Calculated properties

## MnCoAs₄ (manganese cobalt arsenide) (#10)
LAK results
remark: doubtful: it includes the strain energy of another functional's geometry
ΔE_f: 0.06 eV/atom

## ordered Ge₀.₂₅Si₀.₇₅O₂ (#5), ε_biax = +0.8% in the (001) plane
LDA results
conduction-band effective mass: 0.57 mₑ

## Ga₂Al₂B₃As₇ (#119), under an applied pressure of 2.5 GPa
r2SCAN+rVV10 results
atomic volume: 18.1 Å3/atom

## WC-type MoP
PET-OMat-S (machine-learned potential) results
atomic volume: 14.5 Å3/atom
experiment: volume = 14.35 Å³/atom (diffraction)

## PbTiO₃ (lead titanium oxide) (#99)
LDA results
atomic volume: 12.0 Å3/atom
experiment: volume = 12.66 Å³/atom (90 K, diffraction)

## SbVSe2Te2 (P2/m), +2% biaxial strain in the (100) plane, other dimensions held
PBEsol results
avg. NN distance r_NN: 2.606 angstrom
minimum first-shell coordination distance d_min of Se: 2.463 angstrom
longest Se–neighbour distance in the first coordination sphere: 2.799 angstrom

## L12 Pd₃Fe
LDA results
density of states within about 0.2 eV of the Fermi energy: 1.012 states/eV per atom
average Fermi velocity: 2.528 10⁵ m/s
spin polarisation in the vicinity of the Fermi level: -50.60 %
largest local spin magnetic moment μ_spin: 3.169 Bohr magnetons
experiment: ordered moment = 2.73 μB (Cu3Au type, for Fe, 300 K, neutron diffraction and magnetization)

## W₃Ta₅ intermetallic (#35)
r²SCAN results
atomic volume: 17.2 Å3/atom

## Ti2NbN3 (I4/mmm), +1.2% biaxial strain in the (001) plane
PBEsol results
density of states within about 0.2 eV of the Fermi energy: 0.433 states/eV per atom
energy relative to the unstrained structure: 6.137 meV atom⁻¹
mean biaxial stress (tension positive): 8.307 GPa

## cubic SrTiO₃ (#221), ε_biax = +1.6% in the (001) plane
PBE results
atomic volume: 12.5 Å3/atom
experiment: unstrained SrTiO3 (Pm-3m): volume = 11.91 Å³/atom (diffraction)

## HfZrNi2Al2 (P-62m)
PBEsol results
theoretical band gap E_g: 0.00 eV

## ZrSn₂GeO₈ (#35)
r²SCAN results
atomic volume: 11.6 Å3/atom

## ordered Sn₀.₅Ge₀.₅Te (#31), under an applied pressure of 4 GPa
rev-vdW-DF2 results
total density of states (TDOS) at E_F: 0.075 states/eV per atom

## Ga2AlN3 (Imm2), +2% uniaxial strain along [010]
PBEsol results
wavenumber of the lowest-lying optical phonon at the Brillouin zone centre (negative if imaginary): 176.4 1/cm
average high-frequency dielectric constant: 5.486
long-wavelength refractive index n_∞ averaged over polarisation directions: 2.342

## BaSrCr2O6 (Fm-3m), +1% biaxial strain in the (001) plane
vdW-DF2 results
total magnetic moment per atom: 0.00 Bohr magnetons per atom

## Al2Ge2Se2S3 (P3m1)
LDA results
ΔE_f: -0.67 eV/atom

## GeSiO4 (Cmmm), -2.4% uniaxial strain along [100]
PBEsol results
static dielectric constant ε_0: 12.3

## Ta₂O₅ (tantalum oxide) (#65), ε_biax = +1.6% in the (001) plane
LDA results
atomic volume: 14.0 Å3/atom
experiment: unstrained Ta2O5 (Pmmm): volume = 12.73 Å³/atom (diffraction)

## Nb₃CN₂ (#164)
MACE-MPA-0 (machine-learned potential) results
remark: without LO-TO splitting
highest-frequency Γ mode without LO–TO splitting: 583 1/cm

## AlN (aluminum nitride) (#194), ε_[112̄0] = -0.75%, uniaxial
MEAM (force field) results
wavenumber of the lowest-lying optical phonon at the Brillouin zone centre (negative if imaginary): 160.4 1/cm

## ordered Sn₀.₅Ge₂.₅N₄ (#216), ε_[001] = +1.6%, uniaxial
PBE results
atomic volume: 10.9 Å3/atom

## ordered Cd₀.₅Zn₀.₅S (#115), in the unit cell of CdZnSe₂
PBE results
remark: without LO-TO splitting
highest-frequency Γ mode without LO–TO splitting: 240 1/cm

## CaIn intermetallic (#221)
PBE results
atomic volume: 29.0 Å3/atom

## Fe (#225)
LDA results
remark: doubtful
atomic volume: 9.6 Å3/atom
experiment: volume = 11.58 Å³/atom (diffraction)

## Mg₄VN₄ (magnesium vanadium nitride) (#215), FM
PBEsol results
atomic volume: 12.1 Å3/atom

## ordered ZnSe₀.₅Te₀.₅ (#156)
PBE results
reciprocal of the direction-averaged inverse hole effective mass: 0.198 mₑ
VRH shear modulus G: 19.11 GPa
Young's modulus E in the Hill approximation: 50.29 GPa
elastic constant C11: 74.00 GPa
elastic constant C12: 36.67 GPa

## Na₄TiP₂O₉ (#67), applied [010]–[100] shear of +6.75%
PBEsol results
avg. NN distance r_NN: 1.771 angstrom
minimum first-shell coordination distance d_min of P: 1.524 angstrom
longest P–neighbour distance in the first coordination sphere: 1.582 angstrom

## Heusler MnRh₂Sn
PBE results
total magnetic moment per atom: 1.18 Bohr magnetons per atom
experiment: saturation moment per atom = 0.775 μB (L21, spontaneous magnetisation at 4.2 or 5 K)

## Cs₂SrV₄O₁₂ (cesium strontium vanadium oxide) (#123), ε_[001] = +3%, uniaxial
r²SCAN results
conduction-band effective mass: 2.44 mₑ

## HFeO2 (P-1), at 4 GPa
PBEsol+U results
largest local spin magnetic moment μ_spin: 4.201 Bohr magnetons
experiment: HFeO2 (α (goethite), Pnma) at ambient pressure: ordered moment = 4 μB (for Fe)

## YAl2N3 (P-3m1)
PET-MAD-S 1.6 (machine-learned potential) results
ΔE_f: -1.42 eV/atom

## TiO₂ (titanium oxide) (#29), under an applied pressure of 10 GPa
PET-MAD-S 1.6 (machine-learned potential) results
H − H(P21/c): 34.94 meV atom⁻¹